DFT results

Formula & Symmetry & Functional & Remark & Result & measured \\
\hline
Sr$_{2}$PoO & P4/nmm & HSE06 & - & theoretical minimum direct band gap 2.63 eV & - \\
double perovskite Cs$_{2}$NaScF$_{6}$ & - & HSE06 & - & theoretical minimum direct band gap 9.45 eV; theoretical E$_{gap}$ with SO coupling 9.33 eV & - \\
MgFe$_{2}$O(AsO$_{4}$)$_{2}$ & Pnma & r2SCAN+U & - & theoretical minimum direct band gap 2.48 eV; theoretical E$_{gap}$ with SO coupling 2.32 eV & - \\
CuInSnS$_{4}$ (copper indium tin sulfide) & I$\bar{4}$ & HSE06 & - & theoretical minimum direct band gap 1.82 eV & CuInSnS4 (I-4): band gap = 1.4 eV (nanostructure, UV-vis absorption) \\
LiMgBN2 & I-4m2 & HSE06 & - & theoretical minimum direct band gap 4.69 eV & - \\
Cd$_{4}$BeSe$_{5}$ (cadmium beryllium selenide) & I$\bar{4}$ & HSE06 & - & theoretical minimum direct band gap 1.97 eV & - \\
monoclinic aluminum orthoniobate & - & HSE06 & - & theoretical minimum direct band gap 4.91 eV & - \\
ZrSnO$_{4}$ (zirconium tin oxide) & Cmmm & HSE06 & - & theoretical minimum direct band gap 3.94 eV & - \\
Sr2TmTaO6 & P21/c & HSE06 & 4f levels left out & theoretical minimum direct band gap 5.55 eV; theoretical E$_{gap}$ with SO coupling 5.42 eV & - \\
Ac$_{3}$AlSe$_{6}$ (actinium aluminum selenide) & Cmc2$_{1}$ & HSE06 & - & theoretical minimum direct band gap 2.83 eV & - \\
K2SrZn2O4 & C2/m & HSE06 & - & theoretical minimum direct band gap 3.56 eV; theoretical E$_{gap}$ with SO coupling 3.52 eV & - \\
NiCoCr$_{4}$S$_{8}$ (nickel cobalt chromium sulfide) & F$\bar{4}$3m & HSE06 & - & theoretical minimum direct band gap 1.77 eV & - \\
La2N2S & C2/c & HSE06 & - & theoretical minimum direct band gap 1.40 eV; theoretical E$_{gap}$ with SO coupling 1.29 eV; mass density 5.93 g/cc; signed distance to the hull of all other phases (positive above) -30 meV per atom & - \\
ternary skutterudite Ge3Ir2S3 & R-3 & HSE06 & - & theoretical minimum direct band gap 1.87 eV & - \\
BaSrSiS$_{4}$ & Pnma & HSE06 & - & theoretical minimum direct band gap 3.94 eV; theoretical E$_{gap}$ with SO coupling 3.94 eV & - \\
Ca3AlAs3 & Pnma & HSE06 & - & theoretical minimum direct band gap 1.35 eV & - \\
GaGe$_{2}$Sb & I$\bar{4}$2d & r2SCAN+rVV10 & - & theoretical minimum direct band gap 0.06 eV & - \\
LiGeTaO$_{5}$ & C2/c & HSE06 & - & theoretical minimum direct band gap 5.50 eV; theoretical E$_{gap}$ with SO coupling 5.45 eV & - \\
Mg$_{2}$InPN$_{4}$ & Pc & HSE06 & - & theoretical minimum direct band gap 3.74 eV; theoretical E$_{gap}$ with SO coupling 3.55 eV & - \\
Na$_{6}$MgO$_{4}$ (sodium magnesium oxide) & P6$_{3}$mc & HSE06 & - & theoretical minimum direct band gap 3.80 eV & - \\
Au$_{5}$GeO$_{4}$ & P2$_{1}$/c & HSE06 & - & theoretical minimum direct band gap 0.99 eV; theoretical E$_{gap}$ with SO coupling 0.79 eV; mass density 11.78 g/cc; signed distance to the hull of all other phases (positive above) 274 meV per atom & - \\
cadmium diarsenide & I4$_{1}$22 & HSE06 & - & theoretical minimum direct band gap 1.50 eV; theoretical E$_{gap}$ with SO coupling 0.91 eV; mass density 5.70 g/cc; signed distance to the hull of all other phases (positive above) 6 meV per atom & band gap = 1.0 eV (tetragonal), density = 5.8 g/cm³ (directly measured) \\
ScInTe$_{3}$ (scandium indium telluride) & R3m & HSE06 & - & theoretical minimum direct band gap 1.31 eV; theoretical E$_{gap}$ with SO coupling 0.92 eV & - \\
Ac$_{3}$Al$_{5}$O$_{12}$ (actinium aluminum oxide) & Ia$\bar{3}$d & HSE06 & - & theoretical minimum direct band gap 5.00 eV; mass density 6.70 g/cc; signed distance to the hull of all other phases (positive above) 121 meV per atom & - \\
terbium orthoniobate & P2/c & HSE06 & 4f levels left out & theoretical minimum direct band gap 5.33 eV; theoretical E$_{gap}$ with SO coupling 4.95 eV & - \\
LiCu$_{2}$PSe$_{4}$ & Pmn2$_{1}$ & HSE06 & - & theoretical minimum direct band gap 1.97 eV & - \\
monocalcium gallate & P2$_{1}$/c & HSE06 & - & theoretical minimum direct band gap 4.88 eV & - \\
CuSbSe & Pnma & HSE06 & - & theoretical minimum direct band gap 0.57 eV; theoretical E$_{gap}$ with SO coupling 0.35 eV & - \\
Cu$_{2}$BeSiTe$_{4}$ & I$\bar{4}$2m & r2SCAN+rVV10 & - & theoretical minimum direct band gap 0.53 eV & - \\
Zn$_{2}$SnSiN$_{4}$ & Pmn2$_{1}$ & HSE06 & - & theoretical minimum direct band gap 2.56 eV & - \\
Pb$_{2}$Te$_{3}$ (lead telluride) & C2/c & HSE06 & - & theoretical minimum direct band gap 0.84 eV; theoretical E$_{gap}$ with SO coupling 0.41 eV & - \\
CuAu-ordered Ga$_{2}$AsP & P$\bar{4}$m2 & HSE06 & - & theoretical minimum direct band gap 1.96 eV & GaP0.5As0.5 (alloy, F-43m): smallest direct gap = 2.04 eV (polycrystal, 1e+17 carriers per cm³, 300 K, electroreflectance) \\